Simulation summary

C6Nb2Si3W [P3m1] by HSE12s => D(E) averaged from about 0.4 eV below to about 0.4 eV above E_F 0.216 states/eV per atom
C27H22N2O [P-1], at 1 GPa by rVV10 => cell volume per atom 8.4 Å³ per atom; vs experiment: C27H22N2O (P-1) at ambient pressure: volume = 9.21 Å³/atom (110 K, diffraction)
CoFeSc [Imma] by SevenNet-l3i5 (machine-learned potential) => lowest zone-center optical phonon frequency (negative if imaginary) 102.0 1/cm
AuIn3Zr2 [R-3m] by HSE12 => calculated electronic band gap 0.00 eV
Ni4O9P2 [Pnma] by TM => maximum local spin moment 1.680 μ_B
Hf2PtS4Se2 [Cm] by HSE06+D3(BJ) => calculated direct gap E_g,dir 1.744 eV
AlMn [P4/mmm], -1.5% [110] uniaxial strain by PBEsol => cell volume per atom 12.7 Å³ per atom
Hf9Ni11 [I4/m], at 4 GPa by PBEsol => calculated electronic band gap 0.00 eV